Calculated properties

Q: What does r2SCAN+D4 give for CuHg2BS4 (space group I-42m, No. 121)?
A: The shear modulus G is 21 GPa and the E is 57 GPa.

Q: What does r2SCAN+rVV10 give for SnV4O12 (space group C2, No. 5)?
A: The shear modulus G is 24 GPa and the E is 60 GPa.

Q: What does r2SCAN+rVV10 give for MgHg2Cd2Te5 (space group R3m, No. 160)?
A: The calculated density is 6.22 g/cm³, the energy relative to competing phases is 4 meV atom⁻¹ and the cohesive energy is 2.32 eV/atom.

Task: estimate the r²SCAN result for Ba2Sc2O5 (space group Ima2).
Answer: shear modulus G 51 GPa and E 131 GPa

Task: estimate the r²SCAN result for Nb6AlSn(201) surface (space group Pm-3, No. 200).
Answer: E_surf 2.06 J m-2

Q: What does r²SCAN give for La2SbO(001) surface (space group P4/nmm, No. 129)?
A: The E_surf is 0.55 J m-2.

Task: estimate the r²SCAN result for ordered Cd0.8Zn0.2S (space group R3m, No. 160) (remark: without LO-TO splitting).
Answer: highest optical phonon frequency at Γ 326 cm⁻¹

Task: estimate the r²SCAN result for platinum digermanide (space group Pnnm, No. 58) (wavelength: 633, thickness: 10).
Answer: smallest eigenvalue of the plasma frequency tensor 3.74 eV, intermediate principal plasma energy normalized to the largest 0.75, reflectivity at 633 nm 40 %, plasmonic quality factor −ε1/ε2 at 633 nm 0.00, L* colour parameter 71 and a* 0.00

Q: What does MPB, on r2SCAN with the gap of HSE06 give for calcium metaniobate (space group Cmcm, No. 63)?
A: The minimum wavelength for anomalous GVD in a waveguide is 714 nm.

Task: estimate the r2SCAN+rVV10 result for Mg3Ag2 (space group I4/mmm, No. 139).
Answer: net transport spin polarization along the majority-spin direction 0.00 %, square root of the Fermi-surface average of v_F² 12.69 10⁵ m/s, lowest Drude plasma frequency in any crystal direction 7.68 eV, resistivity–MFP product 10.9 10⁻¹⁶ Ω m², product of bulk resistivity and mean free path along the most favourable axis 10.8 10⁻¹⁶ Ω m² and (ρλ)_max (worst axis) 11.0 10⁻¹⁶ Ω m²

Task: estimate the r2SCAN+rVV10 result for CsZn4P3 (space group P4/mmm, No. 123).
Answer: highest principal lattice thermal conductivity (LTC) at 300 K from an r2SCAN phonon BTE calculation 3.01 W/m·K

Q: What does r²SCAN give for Ca2AlPN4 (space group P21/m, No. 11)?
A: The BTE-calculated LTC along the a axis at 300 K using r2SCAN is 16.69 W/m·K, the κL along b at 300 K (r2SCAN, phonon BTE) is 15.48 W/m·K, the c-axis phonon thermal conductivity κph at T = 300 K (Boltzmann transport equation, r²SCAN meta-GGA) is 10.95 W/m·K, the r2SCAN BTE mean free path Λ50 at 50% thermal conductivity accumulation at 300 K is 39.3 nm, the isotopically pure average lattice thermal conductivity at 300 K (r2SCAN, BTE) is 14.41 W/m·K and the four-phonon scattering rate of heat-carrying phonons normalized to their total rate at 300 K (Boltzmann equation, r2SCAN functional) is 10.6 %.

Q: What does r²SCAN give for Mn3Au5 (space group C2/m, No. 12)?
A: The volume is 16.8 Å³ per atom.

Task: estimate the r²SCAN result for rhombohedral perovskite BiAlO3.
Answer: calculated density 8.47 g/cm³, energy relative to competing phases 53 meV atom⁻¹ and cohesive energy 5.14 eV/atom
When it is measured, the density is 8.201 g/cm³ (perovskite, from unit-cell volume).

Q: What does r²SCAN give for Ti3GeN2(20-21) surface (space group P63/mmc, No. 194)?
A: The E_surf is 1.68 J m-2.

Q: What does r2SCAN, of the electrons alone, at long wavelengths give for ε-VO(PO4) (space group Cc)?
A: The optical birefringence is 0.163 and the n is 2.061.

Task: estimate the r2SCAN with independent particles and HSE06's gap, where absorption reaches 1 per μm result for Y4Ti3SnO14 (space group R-3m, No. 166).
Answer: optical absorption edge taken at α = 1 μm⁻¹ 4.79 eV

Task: estimate the r²SCAN result for Sc3ZrB8 (space group P6/mmm, No. 191).
Answer: proportion of the positive part of the thermal expansion coefficient α at 300 K cancelled by phonons with Grüneisen parameter γ < 0, from the r2SCAN functional 0.00 % and mean linear thermal expansion coefficient at 300 K within the full quasi-harmonic approximation (r2SCAN) 6.0 ppm/K

Task: estimate the r²SCAN result for the (011) surface of Mg(IO3)2·H2O (space group P21/c).
Answer: ionization potential 6.98 eV

Task: estimate the optB86b-vdW result for CaIrSn2 (space group Cmcm, No. 63).
Answer: calculated density 8.81 g/cm³, energy relative to competing phases -44 meV atom⁻¹ and density of states at the Fermi level 0.38 per eV per atom

Q: What does r2SCAN+rVV10 give for NaPrTe2 (space group Fd-3m, No. 227)?
A: The calculated density is 5.22 g/cm³ and the energy relative to competing phases is -67 meV atom⁻¹.

Task: estimate the HSE06 result for EuIr4In2Ge4 (space group I-42m).
Answer: calculated band gap 0.34 eV
Experiment gives it a band gap of 0.26 eV (optical).

Task: estimate the Boltzmann equation in the hybrid HSE06 result for Be2Sn2As3P (space group C2) (temperature: 300).
Answer: HSE06-BTE ⟨κl⟩ at 300 K 26.32 W/m·K, phonon thermal conductivity κph in the direction where it is lowest, from the Boltzmann equation with HSE06 at 300 K 25.32 W/m·K, ratio of maximum to minimum directional lattice thermal conductivity at 300 K from the Boltzmann transport equation with HSE06 1.06, mode-averaged relative phonon linewidth ⟨Γ/ω⟩ (HSE06 + BTE, 300 K) 0.38 % and ratio of coherences' conductivity κC to total lattice thermal conductivity at 300 K (Boltzmann equation, HSE06) 0.11 %

Task: estimate the G0W0 with spin-orbit coupling result for Ga2TeSe2 (space group Cc).
Answer: calculated band gap 1.53 eV